DFT results

Zn3Al5 (space group R-3m)
functional: MACE-MPA-0 (machine-learned potential)
bulk modulus B_0: 71 GPa

ScSH (space group P-6m2, #187)
functional: HSE06
average volume per atom: 12.3 A^3/atom

lutetium oxybromide, free-standing 2D crystal
functional: HSE12s
valence band maximum below the vacuum level: 8.14 eV

Y4O (space group Pm-3m, #221), Lu replacing Y (12-fold site), 1 in 32
functional: rev-vdW-DF2
remark: doubtful: it includes the strain energy of another functional's geometry
substitution energy E_sub: -0.06 eV

TaNiGa (10-10) (space group P-62m, #189), 21.7 Å film
functional: r²SCAN+rVV10
γ_surf: 3.04 J/m²

CrMn2Ga (110) (space group P4/mmm, #123), 4.0 Å film
functional: r²SCAN
net magnetic moment μ: 3.12 Bohr magnetons per atom

Pd2AsSe (001) (space group P21/c, #14), 14.2 Å film
functional: PBEsol
N(E) within ~0.2 eV of E_F: 0.509 states/eV per atom

stishovite (SiO2) (space group P42/mnm), neutral Si vacancy, 24-atom cell
functional: r²SCAN
remark: doubtful: the moment doesn't fit the electron count, so bands are partly filled on this k-mesh
calculated largest spacing between adjacent energy levels near the Fermi level: 6.312 eV
calculated HOMO-LUMO energy gap ΔE_HL: 0.000 eV
expt.: undoped SiO2 (P42/mnm): optical gap = 8.75 eV (single crystal, 290 K, optical absorption threshold)

Zr10In3Bi3 (space group P-62m, #189), neutral interstitial N, 32-atom cell, from the pure elements
functional: PET-OMat-S (machine-learned potential)
defect formation energy: -3.78 eV

HfWO4 (space group I41md, #109)
functional: WC
N(E) within ~0.4 eV of E_F: 0.373 states/eV per atom

HfAs (space group R3m, #160), neutral vacancy on the As sublattice (site 2 of 2), 28-atom cell, Hf-rich
functional: WC
remark: doubtful: it includes the strain energy of another functional's geometry
defect formation energy: 1.48 eV

Al2S2Se (space group I41md, #109)
functional: PET-OMat-S (machine-learned potential)
shear modulus (VRH average): 19.75 GPa
E_Hill: 48.00 GPa
elastic stiffness coefficient c11: 65.00 GPa
elastic stiffness coefficient c12: 12.94 GPa
elastic stiffness coefficient c13: 13.15 GPa
elastic stiffness coefficient c33: 47.10 GPa

Ag3PSe4 (space group Pmn21, #31), Mg replacing Ag (site 2 of 2), 1 in 12
functional: PBEsol
lattice constant a: 7.926 Å
unit-cell parameter b: 7.225 Å
unit-cell parameter c: 6.567 Å
average distance from the dopant site to its 6 nearest neighbors: 2.952 Å
per-atom volume change ΔV/V_0: 0.971 %

Heusler TiCu2Al (110), 4.2 Å film
functional: HISS
calculated electronic band gap: 0.00 eV

WVO4 (space group I41md), (110) surface, 7.1 Å film
functional: r²SCAN
γ_surf: 1.29 J/m²

NbW6Mo (space group Cmmm, #65), Hf replacing Nb, 1 in 4
functional: r²SCAN+SOC
remark: doubtful: it includes the strain energy of another functional's geometry
substitution energy E_sub: 0.35 eV

W2Ru3Co3 (space group P-6m2, #187), neutral W-on-Co antisite, 24-atom cell
functional: r²SCAN
avg. 1NN radial relaxation around the defect (+ outward, − inward): 0.043 Å
greatest distance moved by any host atom: 0.137 Å

ZrTiNbSb (space group I4/mmm, #139)
functional: HSE06
N(E) within ~0.4 eV of E_F: 0.528 states/eV per atom
shear modulus (VRH average): 71.11 GPa
E_Hill: 181.5 GPa
Voigt-Reuss-Hill Poisson ratio ν_VRH: 0.276
polycrystalline longitudinal elastic wave velocity v_l: 5.512 km s⁻¹
transverse sound velocity v_t of the polycrystalline aggregate: 3.066 km s⁻¹

NpAs (space group Fm-3m), (001) surface, 8.6 Å film
functional: PBEsol
N(E) within ~0.2 eV of E_F: 3.866 states/eV per atom
spin polarization near the Fermi level: 92.90 %
maximum site-projected spin moment: 3.437 μB

double perovskite Ca2FeOsO6, neutral interstitial F, 40-atom cell, from the pure elements
functional: r²SCAN+rVV10
remark: doubtful: the cells may be in different spin or electronic states, so their differences needn't come from the stated change
defect formation energy: -1.30 eV

KScTi2O6 (space group C2/c, #15)
functional: r²SCAN
average volume per atom: 15.8 A^3/atom

LaCu3S3 (space group R-3, #148), Bi replacing S, 1 in 12
functional: LDA
remark: doubtful: it includes the strain energy of another functional's geometry
substitution energy E_sub: 3.20 eV

Sn4GeS5Se5 (space group Cm), sheet, 2 layers
functional: PBEsol+D3(BJ)
calculated minimum direct energy gap: 0.542 eV

IrO2 (space group P42/mnm)
functional: LDA+U
N(E) within ~0.4 eV of E_F: 0.464 states/eV per atom

Ru3Ir (space group P3m1, #156)
functional: PBEsol
remark: doubtful: the k-mesh, or the interpolation on it, may be too coarse
N(E) within ~0.4 eV of E_F: 0.804 states/eV per atom

TiNb3Co8 (space group P3m1), Zr substituting for Nb (next to 12 Co and 4 Nb), 1 in 9
functional: r²SCAN
remark: doubtful
lattice constant a: 4.793 Å
unit-cell parameter c: 7.795 Å
average distance from the dopant site to its 16 nearest neighbors: 2.863 Å
per-atom volume change ΔV/V_0: 0.493 %

Au (space group Fm-3m)
functional: LDA
N(E) within ~0.4 eV of E_F: 0.248 states/eV per atom

Ca6IrAg5 (space group C2/m), Pd substituting for Ag (next to 8 Ca), 1 in 15
functional: LDA
remark: doubtful: it includes the strain energy of another functional's geometry
substitution energy E_sub: -0.92 eV

ordered Mg0.2Cd0.2Hg0.6S (11-20) (space group R3m, #160), 6.2 Å film
functional: PBEsol+D3
remark: doubtful: it includes the strain energy of another functional's geometry
γ_surf: 0.65 J/m²

GeSi4C2 (space group Cm, #8)
functional: LDA
N(E) within ~0.4 eV of E_F: 0.178 states/eV per atom

ordered Cd0.2Hg0.4Zn0.4Se (010) (space group Imm2, #44), 8.3 Å film
functional: HSE06
calculated minimum direct energy gap: 1.667 eV

Sr2MgRhO6 (space group R-3, #148), Cl replacing O, 1 in 18
functional: LDA
remark: not the ground state; doubtful: it includes the strain energy of another functional's geometry
substitution energy E_sub: 1.19 eV